Computed values

Crystal  Space group  System  Method  Remark  Result  experiment
Ge1 Ir1 Ta1  F-43m, cubic  -  MGGAC  -  theoretical largest spacing between adjacent energy levels near the Fermi level 1.256 eV; theoretical E_gap (HOMO-LUMO) 1.256 eV  band gap 1.64 eV (cubic half-Heusler (LiAlSi-type), ceramic, 300 K, UV-vis diffuse reflectance)
Ca1 O3 Zn2  P3m1, trigonal  point defect Fe_Zn (site 2 of 2), 1 out of 8  r2SCAN+rVV10  doubtful: it includes the strain energy of another functional's geometry  substitutional energy 1.03 eV  -
Ca2 Cu3 Zn1  P6_3/mmc, hexagonal  (10-10) face, 9.2 Å thin film  HSE06  -  electron work function 2.63 eV  -
Fe2 Mg1 Sc3  P4/mmm, tetragonal  (110) face, 8.8 Å thin film  PBEsol  -  average DOS within approximately ±0.2 eV of the Fermi level 1.289 states/eV per atom; electron spin polarization in an energy window around EF -38.11 %; highest spin moment of any atom 1.784 μB  -
O6 Th1 Ti1 Zr1  Cm, monoclinic  (010) face, 7.8 Å thin film  r2SCAN  -  electron affinity (EA) 2.69 eV  -
rubidium hexafluorohafnate(IV) (Rb2HfF6)  P-3m1, trigonal  (11-20) face, 6.1 Å thin film  PET-MAD-S 1.6 (machine-learned potential)  -  E_surf 0.37 J/m^2  -
Al4 Co1 Mn1 Rh2  I4mm, tetragonal  -  SOGGA  -  average DOS within approximately ±0.4 eV of the Fermi level 0.480 states/eV per atom; electron spin polarization in an energy window around EF -32.56 %; highest spin moment of any atom 1.827 μB  -
Co4 Hf1 Si4 Zr2  Imm2, orthorhombic  -  PBEsol  -  theoretical VBM–CBM gap 0.00 eV  -
Ir1 Rh1 Ti4  P4/mmm, tetragonal  -  rSCAN  -  average DOS within approximately ±0.4 eV of the Fermi level 0.527 states/eV per atom  -
Ag1 In1 Mg1 Se3  Cm, monoclinic  -  PBEsol  -  GH 13.63 GPa; Hill Young's modulus EH 37.54 GPa; ν_VRH 0.377; isotropic aggregate VP 3.727 km s⁻¹; speed of sound (shear waves, polycrystal) 1.656 km s⁻¹; θD from elastic constants 185.6 K  -
Ba5 O4  I4/m, tetragonal  (100) face, 8.7 Å thin film  r2SCAN  -  theoretical VBM–CBM gap 0.00 eV  -
Cd2 O1 S1  P3m1, trigonal  point defect V_Cd⁰ (next to 3 O and 1 S), 36 atoms/cell  PBEsol  doubtful  net spin magnetic moment per cell 0.197 μB; highest spin moment of any atom 0.019 μB  -
In2Al3As4Sb  I-4m2  S substituting for As (site 2 of 2), 1 in 12  PBEsol  -  substitutional energy 0.13 eV  -
YbHgSn  P63mc  (11-20) surface, 4.8 Å film  HSE06  doubtful: the cells may differ in a second way, such as a distortion that only some of them made, so their differences needn't come from the stated change  electron work function 4.00 eV  -
Hf2 Se6 Ti1  -  isolated sheet  r2SCAN  -  unit-cell edge length a 6.427 angstrom; thickness t measured between outermost atomic centres 3.076 angstrom  -
B1 N2 Sc1  P3m1, trigonal  (11-20) face, 4.6 Å thin film  HSE06  -  average distance from each atom to its closest neighbor 1.624 angstrom; z_max − z_min of the slab's atomic positions 3.503 angstrom; shortest interatomic contact 1.467 angstrom  -
Cu1 Mg1 O4 V1  Cmcm, orthorhombic  point defect P_O (4-fold site), 1 out of 16  r2SCAN  -  substitutional energy 5.31 eV  -
ordered Cd0.6Zn0.4S0.8Te0.2  Imm2, orthorhombic  point defect Te_Zn⁰ (next to 4 S), 30-atom supercell, elemental reference states  AM05  doubtful: it includes the strain energy of another functional's geometry  formation energy E_f 2.78 eV  -
Co1 Fe4 Ni3  I4/mmm, tetragonal  point defect Ag_Ni (next to 2 Co, 8 Fe and 2 Ni), 1 out of 12  r2SCAN  -  substitutional energy 1.49 eV  -
C7 Nb2 Ta4 V1  R3m, rhombohedral  point defect Sn_Ta (site 3 of 4), 8.33% Sn substitution  r2SCAN  -  average DOS within approximately ±0.4 eV of the Fermi level 0.349 states/eV per atom  -
La1 Rh1 Si2  Cmcm, orthorhombic  (001) face, 4.2 Å thin film  SOGGA  -  average DOS within approximately ±0.2 eV of the Fermi level 0.888 states/eV per atom  -
Hf2 S10 Sn1 Ti2  -  point defect Te_S (next to 1 Sn and 2 Ti) in a sheet, 1 out of 30  WC  doubtful: it includes the strain energy of another functional's geometry  substitutional energy 0.93 eV  -
SnTiNb2S8  -  neutral Nb vacancy (site 1 of 2) in a sheet, 36-atom cell, from the pure elements  PET-MAD-S 1.6 (machine-learned potential)  -  formation energy E_f 4.10 eV  -
ordered GeSe0.25Te0.5S0.25  Cm, monoclinic  -  rVV10  -  formation energy -0.20 eV per atom  -